| Formula | Symmetry | Case | Functional | Remark | Result | experiment |
|---|---|---|---|---|---|---|
| rock-salt PbTe | Fm-3m | Ta substituting for Pb, 1 in 16 | DFT-r2SCAN | doubtful | substitution energy 2.98 eV | - |
| cubic Sc-Nb-Co compound ScNbCo4 | F-43m, #216 | Nb_Sc[0] defect, 24-atom simulation cell, with respect to the elemental phases | vdW-DF-cx | doubtful: it includes the strain energy of another functional's geometry | formation energy 0.64 eV | - |
| Sc3PdO | Cmcm | S substituting for O, 1 in 6 | DFT-PBEsol | - | substitution energy 2.87 eV | - |
| Pd5Au | C2/m | (100) surface, 4.5 Å film | DFT-PBEsol | - | density of states within about 0.2 eV of the Fermi level 2.071 states/eV per atom | - |
| RbCl2 | I4/mmm | (100) surface, 11.2 Å film | r2SCAN+SOC | - | ionization energy 5.74 eV | - |
| InGaNAs | Pmc21 | (110) surface, 6.6 Å film | DFT (LDA) | - | ionization energy 5.35 eV | - |
| tetragonal As1 Nd1 O1 Zn1 | P4/nmm, #129 | - | DFT-PBEsol | - | net magnetic moment 0.75 μB/atom | - |
| orthorhombic tin germanide SnGe2 | Imma, #74 | - | DFT-r2SCAN | - | formation energy 0.06 eV/atom | - |
| cubic calcium gallium oxide Ca3GaO | Pm-3m, #221 | Cd_Ga defect, site fraction 1/8 | DFT-r2SCAN | doubtful | substitution energy 0.76 eV | - |
| monoclinic As1 Bi2 La4 N2 (010) | C2/m, #12 | 8.3 Å thick film | DFT-r2SCAN | - | surface energy 0.77 J/m2 | - |
| Ca9In4 | I4/m | (101) surface, 4.9 Å film | DFT (LDA) | - | work function 2.37 eV | - |
| trigonal strontium metatantalate | P-31m, #162 | - | DFT-HSE06 | - | volume 14.5 Å³/atom | SrTa2O6 (Pnma): volume = 13.12 Å³/atom (diffraction) |